## In2Ga4O9 in P63/mcm
DFT-r2SCAN results
shear modulus: 87 GPa
Young's modulus: 228 GPa

## Hf₃BN in Pnma, orthorhombic
DFT-r2SCAN results
calculated band gap: 0.00 eV

## MgCd₃Sb₈Si₂Br₁₆ in P3m1, trigonal
DFT-HSE06 results
calculated least direct gap: 1.41 eV

## MnTi₃O₈ in P2/m, monoclinic
r2SCAN+U results
density: 3.88 g/cm³
energy above competing phases: 40 meV/atom

## La₄O₄NF in P2/m, monoclinic
DFT-HSE06 results
calculated band gap: 3.14 eV

## CaTbFe₂Si₄ in Pm, monoclinic
DFT-PBEsol results
density: 5.45 g/cm³
states at Fermi level: 0.48 per eV per atom

## Ca₂MnO₄ (dicalcium manganate) in Pbam, orthorhombic, (011)-oriented surface
DFT-r2SCAN results
surface energy: 1.09 J/m²

## AgAl₃₁O₄₈ in R3, rhombohedral, neutral vacant O site (Va_O)
DFT-r2SCAN results
change of the net moment by a vacancy: -2 μB

## SrZr₄Tc₃Bi in P4/nmm, tetragonal
DFT-r2SCAN results
volume: 22.6 Å³ per atom

## YRu2Si2 in I4/mmm
DFT-r2SCAN results
resistivity at 300 K of a square wire 8 nm wide in r2SCAN: 21.9 μΩ cm

## Al3TaW3N8 in P63/mmc
DFT-r2SCAN results
bulk modulus: 307 GPa

## BaNb2O6 in P-3, (01-12) surface
DFT-r2SCAN results
surface energy: 0.63 J/m²

## TlCuMg₂₄Cd₆S₃₂(110) in P-43m, cubic
DFT-r2SCAN results
surface energy: 0.63 J/m²

## Li5W7Si4N18 in P3m1
DFT-r2SCAN results
volume: 10.0 Å³ per atom

## TlZr₂S₄ in P2₁/m, monoclinic
DFT-r2SCAN results
calculated band gap: 0.00 eV

## ZnO (zinc monoxide) in P31m, trigonal
DFT-HSE06 results
volume: 12.7 Å³ per atom
expt.: ZnO (P63mc): volume = 11.90 Å³/atom (293 K, diffraction)

## YPd₅Hg₂ in I4/mmm, tetragonal
DFT (LDA) results
bulk modulus: 161 GPa

## CaCdBe₂F₈ in I-4, tetragonal, ion: Mn2+, site: Ca
a hybrid's calculation of manganese's light (HSE06 ΔSCF on r2SCAN+U's structure, scaled to measurement) results
energy of Mn²⁺'s emission: 2.6 eV

## Ac₂Te₂O₇ in Fd-3m, cubic
DFT-r2SCAN results
net magnetic moment: 0.00 μB per atom

## Te₂Se in P6₃mc, hexagonal
r2SCAN+rVV10 results
density: 6.05 g/cm³
energy above competing phases: 54 meV/atom
cohesive energy: 2.51 eV/atom

## KTlTiO3 in Pbcm
DFT-r2SCAN results
density: 5.72 g/cm³
energy above competing phases: 36 meV/atom
cohesive energy: 5.02 eV/atom

## Li₁₇MnTiTa₁₇O₃₆ in Cm, monoclinic
DFT-r2SCAN results
shear modulus: 116 GPa
Young's modulus: 286 GPa

## RhZr₂₄O₄₇(10-1) in P1, triclinic
DFT-PBEsol results
surface energy: 1.40 J/m²

## Ho2MgGeO6 in P21/c
DFT-HSE06 results
density: 8.05 g/cm³
energy above competing phases: 9 meV/atom

## BAsO4 in C2221, (110) surface
the study of adsorption in HSE06+D4 (starting from r2SCAN's structures) results
adsorption energy of H2O by HSE06+D4: -0.84 eV
adsorption energy of NH3 by HSE06+D4: -1.54 eV
adsorption energy of H2O less that of NH3 by HSE06+D4: 0.70 eV

## SrRuSi in P4/nmm
r2SCAN+rVV10 results
bulk modulus: 34 GPa

## Ag₂InAlO₄ in P-3m1, trigonal
DFT-r2SCAN results
bulk modulus: 145 GPa

## Ba₄WO₇(100) in C2/c, monoclinic
DFT-r2SCAN results
adsorption energy of whole H2 in r2SCAN: -0.13 eV

## Ba₂TiTaO₆ in Fm-3m, cubic
DFT-r2SCAN results
shear modulus: 105 GPa
Young's modulus: 258 GPa

## Ca2Y2HfSi3O13 in P-1
r2SCAN+rVV10 results
energy above competing phases: 8 meV/atom

## NaInSe₂ in R-3m, rhombohedral
DFT-r2SCAN results
binding energy of a hydrogen-like acceptor: 82.27 meV
orbital radius of a hydrogen-like acceptor: 5.7 Å
binding energy of a hydrogen-like donor: 26.55 meV
orbital radius of a hydrogen-like donor: 17.3 Å
static permittivity that screens a point charge: 15.7

## ThPtSn in F-43m, cubic
DFT-r2SCAN results
formation energy: -1.18 eV per atom